Calculated properties

With hybrid DFT (HSE06), we obtain for Ruddlesden–Popper Sr3Ti2O7 in I4/mmm (+0.75% biaxial strain in the (100) plane) a volume per atom of 13.0 Å^3/atom. As measured, unstrained Sr3Ti2O7 (I4/mmm) has a volume of 12.92 Å³/atom (diffraction).

With AM05, we obtain for Ni₂ZrSb in #194 a volume per atom of 15.4 Å^3/atom.

With PET-MAD-S 1.6 (machine-learned potential), we obtain for NiPdGe₂ in #11 (-3.6% uniaxial strain along [001]) a volume per atom of 14.6 Å^3/atom.

With DFT (PBEsol), we obtain for Hg₃CdTe₄ in #160 a volume per atom of 34.5 Å^3/atom.

Calculations on TaMoTiC₃ in #156 with vdW-DF3-opt2 yield a volume per atom of 10.5 Å^3/atom.

Calculations on Co₃Ta₄ in #191 with MACE-MPA-0 (machine-learned potential) yield a volume per atom of 14.7 Å^3/atom.

Calculations on Ta₅Zr₂ in #139 with MACE-MPA-0 (machine-learned potential) yield a volume per atom of 19.6 Å^3/atom.

Calculations on In₂TlRbICl₃ in #6 with DFT (PBEsol) yield a volume per atom of 35.1 Å^3/atom.

With hybrid DFT (HSE06), we obtain for Sc5Ag4Cd in P4/mmm a volume per atom of 20.6 Å^3/atom.

With DFT (r2SCAN), we obtain for NbCo2Si in Fm-3m a volume per atom of 12.5 Å^3/atom.

Calculations on Co₇RuTa₄ in #10 (+2.4% biaxial strain in the (001) plane) with SevenNet-0 (machine-learned potential) yield a volume per atom of 13.2 Å^3/atom.

Calculations on orthorhombic FeSi₂ (at 4 GPa) with hybrid DFT (HSE06) yield a volume per atom of 11.8 Å^3/atom. When FeSi2 (Cmce) at ambient pressure is measured, the volume is 12.54 Å³/atom (diffraction).

With HSE06+D3, we obtain for CH₃GeNO in #62 (at 2 GPa) a volume per atom of 11.4 Å^3/atom.

Calculations on Ti₂ZrBa₃O₉ in #38 (+1% biaxial strain in the (001) plane) with DFT (PBEsol) yield a volume per atom of 13.4 Å^3/atom.

With PET-OMat-S+D3(BJ) (machine-learned potential), we obtain for CdSe in #166 a volume per atom of 26.9 Å^3/atom. When CdSe (P63mc) is measured, the volume is 28.05 Å³/atom (diffraction).

Calculations on Mn2IrRh2PtAl2 in P-4m2 (P-4m2 order with 100% unlike pairs) with SevenNet-l3i5 (machine-learned potential) yield a volume per atom of 14.2 Å^3/atom.